Mn2CoGa (F-43m, cubic), +3.6% biaxial (001) strain at constant perpendicular cell length by LDA (remark: doubtful) => net magnetization 0.51 μB/atom [experimental value: unstrained Mn2CoGa (F-43m): saturation moment per atom = 0.5125 μB (polycrystal, 5 K, SQUID VSM magnetisation)]
LiPr2O3H (Immm, orthorhombic) by PBEsol+SOC => net magnetization 0.56 μB/atom
RbRhF6 (R-3m, rhombohedral) by r2SCAN+rVV10 => net magnetization 0.25 μB/atom
Mg5VO6 (C2/m, monoclinic) by LDA => net magnetization 0.25 μB/atom
CoPdCu2In (P3m1) by SCAN (remark: not the ground state) => net magnetization 0.37 μB/atom
PtMnSe4 (P2/m, monoclinic) by HSE06 (remark: not the ground state) => net magnetization 0.50 μB/atom
FeGe2 (I4/mcm, tetragonal) by LAK => net magnetization 0.63 μB/atom
ordered TiCd0.75Hg0.25 (I4/mmm, tetragonal) by PBEsol => net magnetization 0.35 μB/atom
Fe8SbAs2P (Imm2, orthorhombic) by rev-vdW-DF2 => net magnetization 1.04 μB/atom
Mn2As (P4/nmm, tetragonal) by HSE06 => net magnetization 2.95 μB/atom
TiMn2Ga (Fm-3m, cubic) by OFR2 (remark: doubtful) => net magnetization 0.74 μB/atom
CoAu (P4/nmm) by PBEsol+SOC => net magnetization 0.83 μB/atom